Fe2 Mn1 Ti1 (No. 123); MACE-MPA-0 (machine-learned potential) (remark: without LO-TO splitting); highest zone-center phonon frequency 242 cm⁻¹
ZrRuCoGe (F-43m); GGA-PBEsol (remark: without LO-TO splitting); highest zone-center phonon frequency 223 cm⁻¹
LiAgPbN2 (P-4m2); DFT-LDA (remark: without LO-TO splitting); highest zone-center phonon frequency 468 cm⁻¹
Mn1 Nb1 Ta1 (No. 156); GGA-PBEsol (remark: without LO-TO splitting); highest zone-center phonon frequency 234 cm⁻¹
Cs1 F6 Mn1 V1 (No. 149); MACE-MPA-0 (machine-learned potential) (remark: without LO-TO splitting); highest zone-center phonon frequency 484 cm⁻¹
As1 Ga3 In1 N3 (No. 160); GFN1-xTB (tight binding) (remark: doubtful: it relaxed to a cell whose proportions differ from the given one's by over 8%; without LO-TO splitting); highest zone-center phonon frequency 452 cm⁻¹
CaPt6B2 (P6/mmm); PET-OMAD-S (machine-learned potential) (remark: without LO-TO splitting); highest zone-center phonon frequency 644 cm⁻¹
Al1 Ga1 Te2 (No. 8); SevenNet-l3i5+D3(BJ) (machine-learned potential) (remark: without LO-TO splitting); highest zone-center phonon frequency 354 cm⁻¹
Pb3SnMgTe5 (R3m); MACE-MPA-0 (machine-learned potential) (remark: without LO-TO splitting); highest zone-center phonon frequency 190 cm⁻¹
Ag4 S1 Se1 (No. 166); MACE-MPA-0 (machine-learned potential) (remark: without LO-TO splitting); highest zone-center phonon frequency 210 cm⁻¹
Co1 In6 La1 (No. 123); GGA-PBEsol (remark: without LO-TO splitting); highest zone-center phonon frequency 200 cm⁻¹
AlB2-type CrB2 (P6/mmm), +3% biaxial strain in the (0001) plane; r²SCAN (remark: doubtful; without LO-TO splitting); highest zone-center phonon frequency 776 cm⁻¹
C10H10Br2N2 (No. 2); rVV10 (remark: without LO-TO splitting); highest zone-center phonon frequency 3137 cm⁻¹
Co2Pt3Ni3 (Pm); EAM (force field) (remark: without LO-TO splitting); highest zone-center phonon frequency 263 cm⁻¹
Li6UO6 (R-3m), +2% biaxial strain in the (0001) plane; r2SCAN+D4 (remark: without LO-TO splitting); highest zone-center phonon frequency 709 cm⁻¹
Ag4 Pd5 (No. 139); PET-OMat-S (machine-learned potential) (remark: without LO-TO splitting); highest zone-center phonon frequency 170 cm⁻¹
FeCoPd6 (P4/mmm); GGA-PBEsol (remark: without LO-TO splitting); highest zone-center phonon frequency 230 cm⁻¹
Ag2 Ge1 Na2 Sn1 (No. 187); SevenNet-l3i5 (machine-learned potential) (remark: without LO-TO splitting); highest zone-center phonon frequency 202 cm⁻¹
Cd5ZnS4Te2 (P3m1); r²SCAN (remark: without LO-TO splitting); highest zone-center phonon frequency 319 cm⁻¹
Li4Ta3NbO12 (Im-3m); SevenNet-0 (machine-learned potential) (remark: without LO-TO splitting); highest zone-center phonon frequency 942 cm⁻¹
Cu1 In1 Pd4 (No. 65); PET-OMat-S (machine-learned potential) (remark: without LO-TO splitting); highest zone-center phonon frequency 198 cm⁻¹
Cd1 Hg1 S4 Tl4 (No. 10); GGA-PBEsol (remark: without LO-TO splitting); highest zone-center phonon frequency 357 cm⁻¹
NdScOS2 (P4/nmm); MACE-MPA-0 (machine-learned potential) (remark: without LO-TO splitting); highest zone-center phonon frequency 549 cm⁻¹
H4 Mg1 Tl2 (No. 139); r²SCAN (remark: without LO-TO splitting); highest zone-center phonon frequency 1254 cm⁻¹
Cu1 Hf1 Ir1 (No. 63); GGA-PBEsol (remark: without LO-TO splitting); highest zone-center phonon frequency 240 cm⁻¹
Hg4 Mg1 S5 (No. 186); SevenNet-0+D3(BJ) (machine-learned potential) (remark: without LO-TO splitting); highest zone-center phonon frequency 327 cm⁻¹
Cu2 Hf1 P2 (No. 164), (0001)-plane biaxial strain: -1.5%; GGA-PBEsol (remark: without LO-TO splitting); highest zone-center phonon frequency 363 cm⁻¹
Al1 As2 Ga1 Pd10 (No. 139); HSE (remark: without LO-TO splitting); highest zone-center phonon frequency 269 cm⁻¹
C6H2F4O2 (No. 14), (010)-plane biaxial strain: +1%; PET-MAD-S 1.6+D3(BJ) (machine-learned potential) (remark: without LO-TO splitting); highest zone-center phonon frequency 3407 cm⁻¹
Ba2YNbO6 (Fm-3m), +0.8% biaxial strain in the (001) plane; GGA-PBEsol (remark: without LO-TO splitting); highest zone-center phonon frequency 794 cm⁻¹ [measured: unstrained Ba2YNbO6 (Fm-3m): highest zone-centre phonon = 806 cm⁻¹ (powder, Raman)]
Hg4 Mg1 S6 Zn1 (No. 8); PET-OMat-S+D3(BJ) (machine-learned potential) (remark: without LO-TO splitting); highest zone-center phonon frequency 355 cm⁻¹
AlInS2 (R3m); GGA-PBEsol (remark: without LO-TO splitting); highest zone-center phonon frequency 397 cm⁻¹